Within r2SCAN, Zr6ZnSb2 (P-62m) is found to have an average volume per atom of 22.0 Å³ per atom. Bi2MgSr2 (Cmc2_1) was studied in r2SCAN+D3(BJ)-ATM, where its average volume per atom equals 35.3 Å³ per atom. Be3O4Zn (I-42m) was studied in PBEsol, where its average volume per atom equals 7.9 Å³ per atom. Within rVV10, HfSSe3Sn (Pm) is found to have an average volume per atom of 26.2 Å³ per atom. Within PBEsol, rock-salt SnTe is found to have an average volume per atom of 31.1 Å³ per atom. As measured, SnTe (Fm-3m) has a volume of 31.45 Å³/atom (diffraction). Al3Cu2Ga3La2 (C2) was studied in PBEsol, where its average volume per atom equals 18.8 Å³ per atom. Within r2SCAN, Sc8Se9Te3 (C2) is found to have an average volume per atom of 25.8 Å³ per atom. Within r2SCAN, MnP-type NiSi (Pnma) is found to have an average volume per atom of 11.9 Å³ per atom. Experiment gives it a volume of 12.09 Å³/atom (diffraction). Within SevenNet-0 (machine-learned potential), Ir5Mo (Amm2) is found to have an average volume per atom of 14.7 Å³ per atom. Ta5Nb4Ru (P4/mmm) was studied in r2SCAN, where its average volume per atom equals 17.5 Å³ per atom. Within PBEsol, CdZn2Se3 (P3m1) is found to have an average volume per atom of 24.2 Å³ per atom. Within PBEsol, BaAl2Te4 (P4/nbm) is found to have an average volume per atom of 33.9 Å³ per atom. Experimentally, BaAl2Te4 (P4/nbm) has a volume of 34.77 Å³/atom (diffraction). Within HSE06, Cu4La3S4Te4Y (P1) is found to have an average volume per atom of 23.2 Å³ per atom. Within HSE06, BaRh3Zn2 (P6/mmm) is found to have an average volume per atom of 18.2 Å³ per atom. Within r2SCAN+D3(BJ), Ga2Sn2Y3 (C2/m) is found to have an average volume per atom of 24.4 Å³ per atom. CdTe (Pnma) was studied in HSE06, where its average volume per atom equals 36.4 Å³ per atom. As measured, CdTe (F-43m) has a volume of 34.01 Å³/atom (diffraction). Within r2SCAN, CoCrTi2 (P4/mmm) is found to have an average volume per atom of 13.2 Å³ per atom. Within PET-MAD-S 1.6 (machine-learned potential), InMg8Pd2Pt4Zn (P2/m) is found to have an average volume per atom of 16.3 Å³ per atom. Within PET-OMat-S (machine-learned potential), Mn4Co2SiGe (P-4m2) is found to have an average volume per atom of 11.5 Å³ per atom. Within PET-MAD-S 1.6 (machine-learned potential), As2W (C2/m) is found to have an average volume per atom of 17.1 Å³ per atom. HfZrCSi (P4/mmm) was studied in PBEsol, where its average volume per atom equals 15.6 Å³ per atom. Within EAM (force field), Ag5NiPt2 (Cmmm) is found to have an average volume per atom of 15.4 Å³ per atom. AuGa2MgSrZn (C2/m) was studied in MACE-MPA-0 (machine-learned potential), where its average volume per atom equals 21.6 Å³ per atom. Within PBEsol, Ga2LaSc2 (I4/mmm) is found to have an average volume per atom of 23.3 Å³ per atom. BIr (P4/nmm) was studied in r2SCAN, where its average volume per atom equals 10.7 Å³ per atom. AsInN4Zn2 (Pmn2_1) was studied in PBEsol, where its average volume per atom equals 12.3 Å³ per atom. Co5Pt2RhV4 (Cm) was studied in MACE-MPA-0 (machine-learned potential), where its average volume per atom equals 12.6 Å³ per atom. Within r2SCAN, BC2V6 (R-3) is found to have an average volume per atom of 11.0 Å³ per atom. BaSr7Pb2Te10 (Amm2) was studied in PET-MAD-S 1.6 (machine-learned potential), where its average volume per atom equals 37.6 Å³ per atom. Within PET-OMat-S (machine-learned potential), CuPt3 (R-3m) is found to have an average volume per atom of 14.8 Å³ per atom. Within PBEsol, AlFe6Ir (C2/m) is found to have an average volume per atom of 11.8 Å³ per atom. In5P4Sb (Imm2) was studied in r2SCAN, where its average volume per atom equals 27.4 Å³ per atom.